Computed values

According to DFT (r2SCAN), Co2CuBe3 [P4/mmm] (no spin) has an atomic volume of 8.8 Å³/atom.

At the HSEsol level, K4GeSe4 [No. 215] shows a calculated VBM–CBM gap of 2.34 eV. As measured, K4GeSe4 (cubic) has a band gap of 2.46 eV.

According to r²SCAN+D4, Si4H9Cl5 [No. 1] has a formation energy per atom of -0.43 eV/atom.

According to DFT (r2SCAN), YbNi4In [F-43m] has a maximum local magnetic moment of 0.21 μ_B, a saturation magnetization of 0.11 T, an abs(P(EF)) of 40 % and an energy advantage of parallel spin alignment over the best alternative arrangement of 2 meV per magnetic atom.

According to DFT (r2SCAN), Fe3NaO2N2 [No. 166] has a mass per unit volume of 5.21 g/cm^3, an E_compound − E_competing phases of 138 meV/atom, an E_coh per atom of 4.62 eV/atom and a density of states at the Fermi level of 0.03 per eV per atom.

According to r²SCAN+rVV10, γ-magnesium silver antimonide has a calculated VBM–CBM gap of 0.00 eV. In experiments on MgAgSb (I-4c2), the band gap is 0.16 eV (estimate from experiment).

According to hybrid DFT (HSE06), SbBr3Cl6 [No. 5] has a calculated VBM–CBM gap of 2.39 eV.

According to DFT (r2SCAN), In2Pd3NiY2 [No. 115] has a mass per unit volume of 8.72 g/cm^3, an E_compound − E_competing phases of 59 meV/atom, an E_coh per atom of 4.48 eV/atom and a density of states at the Fermi level of 0.52 per eV per atom.